First-principles data

Q: What does PET-OMAD-S (machine-learned potential) give for La1 Pd5 Sn2 [No. 139] (remark: doubtful: the cell and its end members may not have kept one structure)?
A: The E<sub>mix</sub> (ref. Pd<sub>3</sub>Sn and La<sub>3</sub>Sn, both Pm-3m) is -5.353 meV atom⁻¹.

Q: What does r2SCAN meta-GGA give for Cs2Mg2Au2SeS3 [Cm]?
A: The ε(0) is 9.1.

Task: estimate the HSE12s result for As1 Ca1 Na1 O4 [No. 82].
Answer: calculated bandgap energy 5.91 eV

Q: What does r2SCAN+D3(BJ) give for Cu1 Si1 Zn1 [No. 216]?
A: The electronic density of states near the Fermi level (within about 0.2 eV) is 0.287 states/eV per atom and the mean magnitude of the group velocity on the Fermi surface is 10.95 10⁵ m/s.

As measured, YCuO2 (phase not stated) at ambient pressure has an optical gap of 3.5 eV.
Task: estimate the DFT-LDA result for 2H-YCuO<sub>2</sub> [No. 194] (pressurized to 5 GPa).
Answer: calculated bandgap energy 2.71 eV

Task: estimate the r2SCAN meta-GGA result for Hf1 Ni2 Si2 [No. 139].
Answer: ΔE<sub>f</sub> -0.77 eV per atom

Task: estimate the DFT (PBEsol) result for MgMn2NAs [Cmcm].
Answer: cell volume per atom 11.9 Å³/atom

In the lab, SiO2 (rutile (stishovite), P42/mnm) shows a highest zone-centre phonon of 967 cm⁻¹ (Raman scattering).
Task: estimate the DFT (PBEsol) result for SiO2 [I-4] (remark: without LO-TO splitting).
Answer: ω<sub>max</sub>(Γ) 1162 cm⁻¹

Q: What does r2SCAN meta-GGA give for Ba1 Mg1 Te2 [No. 63]?
A: The hole eff. mass (directional harmonic avg.) is 0.524 m₀.

Task: estimate the r2SCAN meta-GGA result for scheelite-type lutetium orthoarsenate.
Answer: ΔE<sub>f</sub> -2.58 eV per atom

Task: estimate the SOGGA result for Al1 Ga4 In1 N4 P1 Sb1 [No. 8].
Answer: electronic density of states near the Fermi level (within about 0.4 eV) 0.183 states/eV per atom

Q: What does DFT (PBEsol) give for ordered MgS<sub>0.5</sub>Se<sub>0.25</sub>Te<sub>0.25</sub> [No. 160]?
A: The conduction-band effective mass is 0.22 m₀.

Task: estimate the HSE06 hybrid DFT result for Sr2Sn [Fm-3m] (at 8 GPa).
Answer: calculated minimum direct band gap 0.615 eV

Task: estimate the r2SCAN meta-GGA result for B4 Hf1 Sc1 [No. 191] ((1+1) SL).
Answer: phonon-limited basal-plane resistivity at 300 K 7.176 micro-ohm cm, total EPC strength λ 0.269 and mean free path l<sub>e</sub> of conduction electrons at 300 K 17.76 nm

Q: What does r2SCAN meta-GGA give for Al1 Cu1 Nb2 [No. 139]?
A: The cell volume per atom is 15.7 Å³/atom.

Task: estimate the SCAN+rVV10 result for Cd1 Na1 P1 [No. 216].
Answer: hole eff. mass (directional harmonic avg.) 0.133 m₀

Task: estimate the r2SCAN meta-GGA result for Co3 Cr1 [No. 221].
Answer: cell volume per atom 10.2 Å³/atom

Q: What does HSE06 hybrid DFT give for Au2 P1 Rb1 Se4 [No. 23]?
A: The calculated minimum direct band gap is 2.282 eV.

Q: What does r2SCAN meta-GGA give for ordered In<sub>0.5</sub>Al<sub>0.5</sub>S [No. 12] (remark: without LO-TO splitting)?
A: The ω<sub>max</sub>(Γ) is 534 cm⁻¹.

Experiment gives ReSTe (F-43m) a volume of 21.19 Å³/atom (diffraction).
Q: What does rev-vdW-DF2 give for ReSTe [F-43m]?
A: The cell volume per atom is 21.8 Å³/atom.

Q: What does MACE-MPA-0 (machine-learned potential) give for In2 Mg1 O6 Ti1 [No. 146]?
A: The lowest zone-center optical phonon frequency (negative if imaginary) is 123.4 cm⁻¹.

Q: What does DFT (PBEsol) give for MgHfIrAl [F-43m] (on the lattice of MgHfIrGa) (remark: without LO-TO splitting)?
A: The ω<sub>max</sub>(Γ) is 331 cm⁻¹.

Q: What does TPSS give for Tl2H2I3Br [Fmm2]?
A: The E<sub>mix</sub> (ref. TlHBr<sub>2</sub> and TlHI<sub>2</sub>, both I4/mcm) is 0.328 meV atom⁻¹.

Task: estimate the SevenNet-l3i5 (machine-learned potential) result for Hf1 N4 V1 Zr2 [No. 47].
Answer: cell volume per atom 11.4 Å³/atom

Task: estimate the LAK result for ordered Cs<sub>0.5</sub>Rb<sub>0.5</sub>HCl<sub>2</sub> [No. 97].
Answer: calculated minimum direct band gap 5.906 eV

Q: What does r2SCAN+D3(BJ) give for Hg1 Mo1 O6 Sr2 [No. 87]?
A: The cell volume per atom is 13.8 Å³/atom.

Task: estimate the r2SCAN-L result for HfNb2C2 [R-3m] (remark: doubtful: it includes the strain energy of another functional's geometry).
Answer: ΔE<sub>f</sub> -0.79 eV per atom

Task: estimate the HSE06 hybrid DFT result for Cu1 Ge1 Hf1 [No. 194].
Answer: ΔE<sub>f</sub> -0.50 eV per atom

Task: estimate the DFT (PBEsol) result for NbRhPtPd [I-4m2].
Answer: direction-averaged resistivity scaling figure of merit (ρ<sub>0λ</sub>) 11.69 10⁻¹⁶ Ω m², basal-plane ρλ 13.04 10⁻¹⁶ Ω m², product of resistivity and electron mean free path along the c direction 9.676 10⁻¹⁶ Ω m², Poisson's ratio ν<sub>H</sub> in the Hill approximation 0.308, isotropic aggregate V<sub>P</sub> 5.481 km s⁻¹ and S-wave velocity of the polycrystalline material 2.887 km s⁻¹

Task: estimate the WC result for ordered LiCd<sub>0.5</sub>Zn<sub>0.5</sub>Sb [No. 160].
Answer: calculated bandgap energy 0.26 eV

Q: What does HSE06 hybrid DFT give for ordered Hg<sub>0.25</sub>Cd<sub>0.75</sub>S [No. 160] (using the HgZn<sub>3</sub>S<sub>4</sub> cell parameters)?
A: The calculated minimum direct band gap is 1.861 eV.

Q: What does HSE06+D3(BJ) give for P1 Sb1 Se2 Te1 [No. 8]?
A: The calculated bandgap energy is 0.36 eV.